Computed values

Crystal; Space group; Case; Theory; Remark; Result; lab value
MoSeTe; P-6m2, no. 187; Sb-on-Te substitution, 1 out of 8; r2SCANh; doubtful: the k-mesh, or the interpolation on it, may be too coarse; "total magnetic moment per cell 0.000 μ_B; largest single-site spin moment (m_max) 0.000 μ_B"; -
PtHfSe3Te; Pm, no. 6; two-dimensional (2D) nanosheet, 2 monolayers; r2SCAN+rVV10; doubtful: the gap is so narrow that the bands may be crossed or inverted; calculated smallest valence-to-conduction band gap at the same k-point 0.163 eV; -
cubic InN; -; -; MACE-MPA-0 (machine-learned potential); -; average volume per atom 16 Å3/atom; InN (P63mc): volume 15.39 Å³/atom (diffraction)
ZrOSe; P213; (001) surface, 5.8 Å film; DFT-PBE; -; electron affinity 3.4 eV; -
SnZrSrBaO6; Pmmm, no. 47; -; DFT-PBEsol; doubtful: the cell and its end members may not have kept one structure; mixing energy relative to Ba2ZrSnO6 and Sr2ZrSnO6 in the P4/mmm structure 0.947 meV atom⁻¹; -
hexagonal Li3Sb; P63/mmc; neutral O interstitial, 24-atom cell, Sb-rich; MACE-MPA-0 (machine-learned potential); -; energy of formation -3.0 eV; -
Sn3MoS8; R-3m, no. 166; Sb-on-Sn substitution, 1 out of 6; DFT-r2SCAN; -; average DOS within approximately ±0.4 eV of the Fermi level 0.393 states/eV per atom; -
ScAl3O6; Cm; -; DFT-r2SCAN; -; "unit cell dimension a 10.80 Å; unit-cell edge length b 2.926 Å; cell parameter along the c axis 6.338 Å; density ρ 3.822 g/cm³; avg. NN distance r_NN 1.862 Å; cell angle beta (conventional cell) 105.8 degrees"; -
GaNi2As; Pmn2_1, no. 31; (100) facet, t_film = 5.1 Å; DFT-PBEsol; -; γ_surf 1.6 J/m^2; -
ordered W0.5Mo0.5O3; Pm, no. 6; -; DFT-r2SCAN; doubtful: it includes the strain energy of another functional's geometry; heat of formation -2.1 eV/atom; -
L12 Pt3Ag; Pm-3m, no. 221; (111) facet, t_film = 9.1 Å; DFT-PBEsol; -; average DOS within approximately ±0.2 eV of the Fermi level 0.865 states/eV per atom; -
HfSTe; -; neutral S antisite on the Te site in a sheet, biaxial strain ε_∥ = +2%, cell size 36 atoms; DFT-PBE; -; "vertical distance between the top and bottom atoms 3.192 Å; average nearest-neighbor outward relaxation at the defect site -0.039 Å; maximum host-atom displacement Δr_max 0.068 Å"; -
CuGaS2; Pmn21; (100) surface, 7.5 Å film; DFT-PBE; -; ionization energy 5.3 eV; -
Ga3Li2NaS3Se3; P31m, no. 157; -; PBEsol+D3(BJ); -; electron effective mass 0.41 m0; -
Al3Sc2YN6; C2, no. 5; neutral interstitial N, 36-atom simulation cell, with respect to the elemental phases; SevenNet-l3i5 (machine-learned potential); -; energy of formation 0.8 eV; -
TiWO4; I-4m2; (100) surface, 7.8 Å film; AM05; -; average DOS within approximately ±0.2 eV of the Fermi level 0.144 states/eV per atom; -